Formula  Symmetry  System  Method  Remark  Result  measured
Ba7Ca16ZnP16  P3m1  -  LAK  -  E_f -1.24 eV/atom  -
Zr7Mo5C12  P-62m  -  DFT-r2SCAN  -  density 7.47 g cm⁻³; formation energy with respect to competing phases 49 meV atom⁻¹; cohesive energy of the solid 7.24 eV/atom; DOS(EF) 0.33 per eV per atom  -
Ca6Cd2As2S5  R-3m  -  r²SCAN, harmonic  -  lowest optical phonon frequency ω_opt(Γ) in r2SCAN (< 0 if imaginary) 45 cm^-1; r2SCAN wavenumber of the highest optical mode at Γ excluding the non-analytical term 318 cm^-1; minimum r2SCAN phonon frequency at cell-doubling zone-boundary points (negative if imaginary) 21 cm^-1; wavenumber of the largest imaginary mode at the r²SCAN level (written as negative, 0 if absent) 0 cm^-1; ω_max (r2SCAN) 323 cm^-1; mean phonon wavenumber at the r²SCAN level 171 cm^-1  -
In16GeTe7S16  Cmm2  -  HSEsol  -  average volume per atom 30.8 Å^3/atom  -
AsP3S6  P21/m  (001) surface  band alignment (HSE06, as a correction to r²SCAN+rVV10)  about 0.5 eV less on a face of like energy  VBM offset below the O₂/H₂O redox level at pH 7 (HSE06) 0.94 eV  -
Cu4Be  I4/mmm  (105) surface, slab: large  BEEF-vdW, on RPBE's structures  -  energy of adsorption Ead of chlorine at the BEEF-vdW level -1.25 eV; BEEF-vdW adsorption energy of OH -1.13 eV; chlorine adsorption energy minus OH adsorption energy calculated with the BEEF-vdW functional -0.12 eV  -
In2Ga7AlAs10  P1  -  r²SCAN+rVV10  -  E_f -0.42 eV/atom  -
PdCu2Zn5  I4/mmm  -  DFT-r2SCAN  -  E_f -0.23 eV/atom  -
VBO4  I-4  (1 0 0) surface plane  r²SCAN+rVV10  -  depth of the valence band maximum below the vacuum level in semilocal DFT 9.20 eV; depth of the conduction band minimum below the vacuum level in semilocal DFT 5.85 eV  -
LuBiO4  P4/nbm  -  r²SCAN+rVV10  -  E_f -2.26 eV/atom  -
Zr3Al3N  Fd-3m  -  DFT-r2SCAN  -  E_f -0.94 eV/atom  -
kesterite Cu2BeSnSe4  -  -  DFT-HSE06  -  minimum site-exchange energy of two unlike atoms 0.50 eV  -
Pd5Tl3  Cmcm  (310) surface  DFT-r2SCAN  -  WF 4.17 eV  -
Rb3GdSc2O6  I-42d  -  DFT-HSE06  -  calculated smallest valence-to-conduction band separation at the same k-point 4.63 eV; calculated energy gap including spin-orbit interaction 4.58 eV; density 4.07 g cm⁻³; formation energy with respect to competing phases 45 meV atom⁻¹  -
Cs2CuGaAs2  P42/m  elements: metals  r²SCAN+rVV10  another defect is cheaper  minimum site-exchange energy of two unlike atoms 1.51 eV  -
Ba2AgAsSe  P63/mmc  -  DFT-HSE06  -  calculated Eg 1.12 eV  -
BaSc2Se4  Pnma  -  DFT-HSE06  -  calculated smallest valence-to-conduction band separation at the same k-point 1.75 eV; calculated energy gap including spin-orbit interaction 1.64 eV  -
Ta9Bi2N4  P-3  -  DFT-r2SCAN  -  average volume per atom 17.2 Å^3/atom  -
LiSb2Te2  Cm  -  r²SCAN+rVV10  -  average volume per atom 29.6 Å^3/atom  -
Mg3CH3Br5  P31m  -  r²SCAN+rVV10  -  density 3.53 g cm⁻³; formation energy with respect to competing phases 56 meV atom⁻¹; cohesive energy of the solid 3.40 eV/atom  -
LaB3C3 clathrate  -  -  DFT-r2SCAN  -  shear modulus G 215 GPa; elastic modulus (E) 504 GPa  -
Ca4MgPt3  I4/mcm  -  DFT-r2SCAN  -  density 7.11 g cm⁻³; cohesive energy of the solid 4.27 eV/atom; DOS(EF) 0.278 per eV per atom  -
YNiIn2  Cmcm  -  DFT-r2SCAN  -  density 7.58 g cm⁻³; formation energy with respect to competing phases -19 meV atom⁻¹; cohesive energy of the solid 3.92 eV/atom; DOS(EF) 0.35 per eV per atom  -
CsSc4S6  P21/m  -  DFT-r2SCAN  -  E_f -2.14 eV/atom  -
Ta2O5  C2/m  -  DFT-r2SCAN  -  average volume per atom 13.8 Å^3/atom  Ta2O5 (Pmmm): volume = 12.73 Å³/atom (diffraction)
GaAl3SbAs3  Pmm2  -  DFT-HSE06  -  E_f -0.48 eV/atom  -
SrZr2N3  P-3m1  (01-11) surface plane  DFT-r2SCAN  -  γ_surf 1.35 J/m2  -
ZrSb2  P4/nmm  (0 0 1) surface plane  RPBE  -  CO adsorption energy (RPBE) -0.55 eV  -
CaBiMn2GaO8  P21/m  -  r²SCAN+rVV10  -  B0 140 GPa  -
AgBiS2  R-3m  (11-26) surface  r²SCAN+rVV10  -  γ_surf 0.60 J/m2  -
D03 Fe3Co  -  -  DFT-r2SCAN  -  B0 202 GPa  -
PbLa6HfO12  R-3  -  r²SCAN+rVV10  -  magnetic moment 0.00 Bohr magnetons per atom  -